DFT results

crystal; symmetry; case; method; remark; result; expt.
strontium nickel palladium silicide (SrNiPdSi); R3m; -; RPA@r2SCAN; -; formation enthalpy -0.5 eV/atom; -
ScSiS3; P-31m; -; SCAN+rVV10; -; formation enthalpy -1.5 eV/atom; -
fcc Zr; -; -; rev-vdW-DF2; -; mean atomic volume 23 Å³/atom; Zr (Im-3m): volume 23.72 Å³/atom (diffraction)
AgAl₃ intermetallic; P6₃/mmc; -; OFR2; -; formation enthalpy 0.2 eV/atom; -
AlB₃Ga₄Sb₈; Pmm2; -; DFT-r2SCAN; -; formation enthalpy 0.1 eV/atom; -
stannite Cu2ZnGeS4; I-42m; +3% uniaxial strain along [001]; BLYP; -; median of the optical transition energies 4.468 eV; -
cerium phosphide (CeP₅); P2₁/m; -; DFT-HSE06; -; net spin moment 0.2 μB per atom; -
NiPt; Amm2; -; optPBE-vdW; -; net spin moment 0.5 μB per atom; NiPt (disordered, Fm-3m): saturation moment per atom 0.25 μB (disordered, vibrating sample magnetometer)
CrNi₄ intermetallic; I4/m; -; rMS-RPBEl; -; average DOS within approximately ±0.2 eV of the Fermi level 1.209 states/eV per atom; -
scandium indium tin selenide (Sc₃In₃SnSe₈); R-3m; under 4 GPa; DFT-r2SCAN; -; mean atomic volume 25 Å³/atom; -
GaAl3B2N6; P3m1; at 10 GPa; DFT (LDA); -; theoretical energy band gap 3.8 eV; -
Pt₂S₂Se₄Sn; P3m1; uniaxial strain ∥ [1-100]: +1.2%; vdW-DF; -; average DOS within approximately ±0.2 eV of the Fermi level 0.111 states/eV per atom; -
AlHPRb; P6₃mc; -; HLE17; -; hole effective mass (harmonic mean over directions) 0.543 mₑ; -
Hf5C4O; R-3m; -; DFT-HSE06; -; average DOS within approximately ±0.2 eV of the Fermi level 0.234 states/eV per atom; -
Sr2CoZnO2Se2; P3m1; -; LDA+U; -; mean atomic volume 19 Å³/atom; -
Lu2Cr2C3; C2/m; +0.8% biaxial strain in the (100) plane; DFT-r2SCAN; -; "lattice parameter a 10.37 Å; lattice parameter b 3.296 Å; unit-cell parameter c 5.480 Å; mass density 9.081 g/cm³; mean nearest-neighbour distance 2.050 Å; shortest Lu nearest-neighbour distance 2.380 Å"; -
Nb₆AlPb intermetallic; Pm-3; -; DFT-HSE06; -; average DOS within approximately ±0.2 eV of the Fermi level 0.829 states/eV per atom; -
FePtNi₄ intermetallic; Cmmm; +3% (100) biaxial strain; SevenNet-0 (machine-learned potential); -; "E(ε) − E(0) 8.685 meV/atom; average in-plane normal stress (+ tensile, − compressive) 3.580 GPa"; -
Pb3SeTe2; P-3m1; -; rev-vdW-DF2; -; formation enthalpy -0.5 eV/atom; -
Fe₅GaZn₂ intermetallic; P4/mmm; -; DFT-PBEsol; -; "average DOS within approximately ±0.4 eV of the Fermi level 0.642 states/eV per atom; electron spin polarization in an energy window around E_F -41.49 %; largest on-site spin moment 2.259 Bohr magnetons"; -
ordered Sn₀.₂₅Ge₀.₇₅P; R-3m; -; HSE12s; doubtful: it includes the strain energy of another functional's geometry; energy relative to the C2/m ordering 6.552 meV/atom; -
AlGaS₂Se; Cmc2₁; +1.6% (010) biaxial strain; PET-OMat-S+D3(BJ) (machine-learned potential); -; mean atomic volume 21 Å³/atom; -
zirconium titanium platinum silicide (Zr₂TiPt₄Si₄); Immm; -; DFT-r2SCAN; -; longest Si–neighbour distance in the first coordination sphere 2.994 Å; -
Ir₃Co₄Pt intermetallic; P4mm; -; MACE-MPA-0 (machine-learned potential); without LO-TO splitting; ω_max(Γ) 229 cm⁻¹; -
Br₆CsI; R-3; -; PET-MAD-S 1.6 (machine-learned potential); without LO-TO splitting; ω_max(Γ) 197 cm⁻¹; -
CaH4O2Br2; C2/m; -; SG4; -; mean atomic volume 19 Å³/atom; -
Ti2HfMoC4; C2/m; on the lattice of Ti2VMoC4; DFT-HSE06; -; average DOS within approximately ±0.2 eV of the Fermi level 0.239 states/eV per atom; -
BiGeScTe₄; -; 2D sheet; DFT-HSE06; -; theoretical energy band gap 1.3 eV; -
Sr₂CaBi₂ intermetallic; Cmc2₁; -; DFT-PBEsol; -; formation enthalpy -0.9 eV/atom; -
FePt₂Ni intermetallic; P4/mmm; +2.25% shear, axes [110] and [001]; DFT-PBEsol; -; net spin moment 1.2 μB per atom; -
LuMnOTe₂; C2/m; -; PET-OMat-S (machine-learned potential); -; mean atomic volume 22 Å³/atom; -
CoPd5; R32; -3% biaxial strain in the (0001) plane, other dimensions held; DFT (LDA); -; net spin moment 0.6 μB per atom; -